CaCu5-type LaCu5 / SCAN (remark: doubtful: it includes the strain energy of another functional's geometry) / enthalpy of formation -0.16 eV/atom [measured: formation enthalpy = -75.7 kJ/mol, or -0.131 eV/atom (298 K)]
defect chalcopyrite zinc gallium selenide / PBEsol / hole effective mass mh* harmonically averaged over directions 0.266 mₑ / maximum zone-centre vibrational frequency of the computational cell 253.6 1/cm
ordered Zr0.5Ti0.5O2 (Pmn21) / HSE06 / calculated lowest direct band-gap energy E_dir 5.079 eV [measured: Zr0.5Ti0.5O2 (alloy, Pbcn): band gap = 3.65 eV (diffuse reflectance at room temperature)]
ThRu2Ge2 (I4/mmm), neutral Ru-on-Th antisite defect, 25-atom supercell, elemental reference states / r2SCAN / defect formation enthalpy ΔHf 5.11 eV
YBr3 (yttrium(III) bromide) (C2/m), freestanding sheet, thickness of 2 layers / LDA / E_vac − E_CBM 3.90 eV
CoNi2Al3 (P21/m) / PBEsol / enthalpy of formation -0.65 eV/atom
ZrNb3B8 (P6/mmm), neutral Zr-on-Nb antisite, 24-atom cell, from the pure elements / revPBE+SOC (remark: doubtful: it includes the strain energy of another functional's geometry) / defect formation enthalpy ΔHf -0.76 eV
3C-silicon carbide, B-for-C substitution, substitution level 1/16 / RPBE (remark: doubtful: it includes the strain energy of another functional's geometry) / ΔE_sub 2.18 eV